First-principles data

Calculations on cubic Ni3In (No. 221) ([001] axis strained uniaxially by -1.2%) with WC yield a magnetic moment of 0.17 Bohr magnetons per atom. With DFT-HSE06, we obtain for trigonal CoBi2O6 (No. 162) a magnetic moment of 0.33 Bohr magnetons per atom. Calculations on rhombohedral CaZn3V2O8 (No. 166) with DFT-r2SCAN yield a magnetic moment of 0.14 Bohr magnetons per atom. Calculations on WVS3Se (P3m1) (+1.5% biaxial strain in the (0001) plane) with r²SCAN+D3(BJ) yield a magnetic moment of 0.16 Bohr magnetons per atom. With HSE12s, we obtain for tetragonal Ti2CuIn (No. 123) a magnetic moment of 0.67 Bohr magnetons per atom. Calculations on orthorhombic Cr2FeAl (No. 47) (-1.2% equibiaxial strain in (001)) with DFT-PBEsol (remark: doubtful) yield a magnetic moment of 0.20 Bohr magnetons per atom. With PBEsol+SOC, we obtain for cubic VFeCoGa (No. 216) (-1.6% equibiaxial strain in (001)) a magnetic moment of 0.24 Bohr magnetons per atom. Calculations on trigonal Ba3FeNb2O9 (No. 164) with DFT-PBEsol yield a magnetic moment of 0.27 Bohr magnetons per atom. With r²SCAN+D3(BJ), we obtain for monoclinic WV2S2Se4 (No. 8) (same cell size and shape as WMo2S2Se4) a magnetic moment of 0.20 Bohr magnetons per atom. With rVV10, we obtain for trigonal ZrNb2MoS8 (No. 156) (remark: doubtful: two programs disagree under rVV10) a magnetic moment of 0.09 Bohr magnetons per atom. Calculations on hexagonal Fe3GaSi2 (No. 191) with PBEsol+SOC yield a magnetic moment of 0.00 Bohr magnetons per atom. Calculations on monoclinic Ni2As2O7 (No. 12) (at p = 15 GPa) with DFT (LDA) yield a magnetic moment of 0.36 Bohr magnetons per atom. With HSE06+D3(BJ), we obtain for orthorhombic SmYO2Br2 (No. 74) (+1% equibiaxial strain in (001)) a magnetic moment of 0.83 Bohr magnetons per atom. Calculations on tetragonal CrRh4 (No. 87) with AM05 yield a magnetic moment of 0.24 Bohr magnetons per atom. With rVV10, we obtain for trigonal NiRe2O8 (No. 164) (+1% equibiaxial strain in (0001)) a magnetic moment of 0.18 Bohr magnetons per atom. With v2-sregTM, we obtain for orthorhombic Y2Co2Cu (No. 71) (same cell size and shape as Y2Ir2Cu) a magnetic moment of 0.15 Bohr magnetons per atom. With r²SCAN-L, we obtain for tetragonal AgCuAsO4 (No. 82) (+1.5% shear, axes [100] and [001]) a magnetic moment of 0.14 Bohr magnetons per atom. With DFT-PBEsol, we obtain for orthorhombic Ba3Mn2O5 (No. 71) (same cell size and shape as Ba3Cu2O5) a magnetic moment of 0.69 Bohr magnetons per atom. Calculations on KFeF6 (R-3m) with DFT-PBEsol yield a magnetic moment of 0.38 Bohr magnetons per atom. Measurements on unstrained FeCo2Ga (Fm-3m) find a saturation moment per atom of 1.292 μB. With DFT-r2SCAN, we obtain for L21 FeCo2Ga ([111] axis strained uniaxially by +1.5%) a magnetic moment of 1.30 Bohr magnetons per atom. Calculations on tetragonal FeCo2Sb (No. 139) with DFT-PBEsol yield a magnetic moment of 1.15 Bohr magnetons per atom. Calculations on orthorhombic CoNiAg (No. 44) (same cell size and shape as CoNiCu) with DFT-r2SCAN yield a magnetic moment of 0.81 Bohr magnetons per atom. Calculations on BaSrCaFeSe6 (F-43m) with DFT (LDA) yield a magnetic moment of 0.25 Bohr magnetons per atom. With HSE03, we obtain for tetragonal KMnF2Cl2 (No. 123) a magnetic moment of 0.67 Bohr magnetons per atom. Calculations on tetragonal GdCo2Ge2 (No. 139) with LDA+U (remark: not the ground state) yield a magnetic moment of 1.44 Bohr magnetons per atom. Calculations on orthorhombic CuNi3 (No. 69) with DFT-HSE06 yield a magnetic moment of 0.61 Bohr magnetons per atom. With DFT (LDA), we obtain for rhombohedral NiRhF6 (No. 148) (+2.4% equibiaxial strain in (0001)) a magnetic moment of 0.37 Bohr magnetons per atom. With DFT-PBEsol, we obtain for rhombohedral Y6CoO12 (No. 148) a magnetic moment of 0.16 Bohr magnetons per atom. With DFT (LDA), we obtain for TiSTe (P-6m2) (on the lattice of MoSTe) (remark: doubtful) a magnetic moment of 0.00 Bohr magnetons per atom. With DFT-HSE06, we obtain for Ba2Sr4Ni2SO7 (P-1) a magnetic moment of 0.25 Bohr magnetons per atom. With rVV10, we obtain for hexagonal Cr2CSn (No. 194) a magnetic moment of 0.46 Bohr magnetons per atom. Calculations on γ′-Ni4N with DFT-PBEsol yield a magnetic moment of 0.28 Bohr magnetons per atom.